Compound & Symmetry & observed & Functional & Remark & Result \\
\hline
Cs2MnF6 & Fm-3m & - & r2SCAN+U & - & calculated min. direct gap 4.14 eV \\
monoclinic AcRbSiO$_{4}$ & P2$_{1}$/m & - & HSE06 & - & calculated min. direct gap 5.84 eV; calculated band gap with SOC 5.72 eV; calculated lowest direct energy gap with spin–orbit effects 5.82 eV \\
triclinic Pu$_{4}$Na$_{3}$O$_{12}$ & P-1 & - & HSE06 & - & calculated min. direct gap 2.23 eV \\
CsRbPb2Sb2 & P3m1 & - & HSE06 & - & calculated min. direct gap 0.83 eV; calculated band gap with SOC 0.29 eV; calculated lowest direct energy gap with spin–orbit effects 0.31 eV \\
cubic SnMgF$_{6}$ & Fm-3m & - & HSE06 & - & calculated min. direct gap 7.58 eV; calculated band gap with SOC 7.57 eV; calculated lowest direct energy gap with spin–orbit effects 7.57 eV \\
tetragonal ScCs$_{2}$F$_{5}$ & P4/mmm & - & HSE06 & - & calculated min. direct gap 8.41 eV; calculated band gap with SOC 8.30 eV \\
monoclinic USr$_{2}$Li$_{2}$Te$_{5}$ & C2/m & - & HSE06 & - & calculated min. direct gap 1.73 eV \\
monoclinic AlPSe$_{3}$ & C2/m & - & HSE06 & - & calculated min. direct gap 1.39 eV; calculated band gap with SOC 1.39 eV \\
monoclinic V$_{4}$MnK$_{2}$O$_{12}$ & P2$_{1}$/c & - & r2SCAN+U & - & calculated min. direct gap 1.66 eV \\
triclinic NaC$_{10}$NF$_{14}$ & P-1 & - & r2SCAN+rVV10 & - & calculated min. direct gap 3.95 eV \\
alpha-UOF$_{4}$ & - & - & HSE06 & - & calculated min. direct gap 4.78 eV; calculated band gap with SOC 4.31 eV; calculated lowest direct energy gap with spin–orbit effects 4.33 eV \\
tetragonal AlCs$_{2}$HF$_{4}$ & P4/mmm & - & HSE06 & - & calculated min. direct gap 6.28 eV; calculated band gap with SOC 5.57 eV \\
K2CuFeCl6 & Fm-3m & - & HSE06 & - & calculated min. direct gap 1.68 eV \\
BaErFe4O7 & C2 & - & HSE06 & 4f levels left out & calculated min. direct gap 2.05 eV \\
orthorhombic In$_{2}$Ba$_{2}$O$_{5}$ & Pmm2 & In2Ba2O5 (Ima2): optical gap = 2.94 eV (at an unstated temperature, by diffuse reflectance spectroscopy, on a polycrystal) & HSE06 & - & calculated min. direct gap 2.33 eV; calculated band gap with SOC 1.53 eV \\
orthorhombic PuK$_{2}$F$_{6}$ & Immm & - & HSE06 & - & calculated min. direct gap 3.71 eV \\
tetragonal NpCs$_{2}$O$_{4}$ & I4/mmm & - & HSE06 & - & calculated min. direct gap 3.33 eV \\
monoclinic MnAgKCl$_{4}$ & P2$_{1}$/m & - & HSE06 & - & calculated min. direct gap 4.46 eV \\
orthorhombic Ca$_{5}$SiO$_{12}$P$_{2}$ & P2$_{1}$2$_{1}$2$_{1}$ & Ca5SiO12P2 (Pnma): optical gap = 5.16 eV (powder, diffuse reflectance) & HSE06 & - & calculated min. direct gap 6.67 eV; calculated band gap with SOC 6.63 eV \\
Na2AcScTe4 & P2/m & - & HSE06 & - & calculated min. direct gap 1.81 eV; calculated band gap with SOC 1.51 eV; calculated lowest direct energy gap with spin–orbit effects 1.51 eV \\
C24H36F3NO2 & P1 & - & HSE06 & - & calculated min. direct gap 5.38 eV; calculated band gap with SOC 5.34 eV \\
triclinic Ba$_{2}$B$_{10}$O$_{17}$ & P-1 & - & HSE06 & - & calculated min. direct gap 7.72 eV; calculated band gap with SOC 7.63 eV \\
orthorhombic UBa$_{2}$O$_{3}$N & Immm & - & HSE06 & - & calculated min. direct gap 3.18 eV \\
rhombohedral SnTl$_{3}$K$_{3}$O$_{8}$ & R-3m & - & HSE06 & - & calculated min. direct gap 2.41 eV; calculated band gap with SOC 2.29 eV; calculated lowest direct energy gap with spin–orbit effects 2.41 eV \\
monoclinic CuCa$_{5}$O$_{6}$ & C2/m & - & HSE06 & - & calculated min. direct gap 3.08 eV \\
C5H8N2S & Cmcm & - & HSE06 & - & calculated min. direct gap 4.13 eV; calculated band gap with SOC 4.13 eV \\
orthorhombic C$_{9}$H$_{19}$AlN$_{2}$ & Pmmn & - & HSE06 & - & calculated min. direct gap 3.28 eV; calculated band gap with SOC 3.25 eV \\
LiAsF6·3H2O & P63mc & - & HSE06 & - & calculated min. direct gap 6.27 eV; calculated band gap with SOC 6.26 eV \\
tetragonal V$_{2}$MgK$_{2}$O$_{7}$ & P4$_{2}$/mnm & - & HSE06 & - & calculated min. direct gap 5.32 eV; calculated band gap with SOC 5.32 eV \\
rhombohedral PuLa$_{3}$Rb$_{3}$O$_{8}$ & R-3m & - & r2SCAN+U & - & calculated min. direct gap 2.01 eV; calculated band gap with SOC 1.79 eV \\
triclinic RuBiO$_{5}$ & P1 & - & HSE06 & - & calculated min. direct gap 1.26 eV \\
monoclinic VKRb$_{2}$F$_{6}$ & C2/m & - & HSE06 & - & calculated min. direct gap 3.72 eV \\